r2SCAN+rVV10 gives Heusler Ru2MnSi (Fm-3m) a m_spin(Mn) of 3.27 μB.
HSEsol gives CSTi2 (P6_3/mmc) a Debye temperature of 814 K. In the lab, it shows a Debye temperature of 745 K (hexagonal 211 MAX phase, ceramic, 300 K, from elastic constants, ultrasonic time-of-flight).
PET-OMat, harmonic, on a structure that the potential relaxed and DFT didn't predicts that zinc-blende boron arsenide has a long-wavelength transverse optical (TO) phonon frequency of 686 cm⁻¹. In experiments on BAs (F-43m), the zone-centre TO phonon is 695 cm⁻¹ (zinc blende, Raman scattering).
DFT (PBE) predicts that sodium manganese trifluoride (NaMnF3) (Pnma) has a unit-cell parameter a of 5.812 angstrom, a length of lattice vector b of 8.094 angstrom and a c lattice constant of 5.599 angstrom. Experimentally, it has a = 5.747, b = 8.004, c = 5.548 Å (diffraction, on the paper's own axes).
RPBE predicts that Fe2O4Yb (R-3m) has a longitudinal wave velocity v_l of 5.46 km s⁻¹, a transverse acoustic velocity of 2.71 km s⁻¹ and a Debye temperature of 385 K.
PBE0 gives R-phase bismuth ferrite a volume of 12.6 Å3/atom. When it is measured, the volume is 12.40 Å³/atom (10 K, diffraction).
vdW-DF3-opt2 gives titanium(III) oxychloride (TiOCl) (Pmmn) a formation energy of -2.54 eV/atom. In the lab, TiOCl (Pmmn) shows a formation enthalpy of -180 kcal/mol (298 K).
DFT (PBEsol) predicts that type-I clathrate Au3Ba4Ge20 has a formation energy of -0.36 eV/atom.